Calculated properties

Crystal, Symmetry, System, Theory, Calculated least direct gap [eV], measured
H₃PO₄, P2₁/c, -, r2SCANh, 7.66, -
Pd₃P₂S₈, P3̄m1, using the r2SCAN-rVV10 relaxed structure, G0W0 from PBE, 2.56, -
CoP₂, P2₁/c, r2SCAN-optimized structure, B3LYP, 1.21, "band gap 0.34 eV (powder, temperature dependence of resistivity)"
BaFe2Se3, Pnma, -, B3LYP, 2.35, "band gap 0.25 eV (single crystal, 300 K, optical conductivity onset from reflectivity)"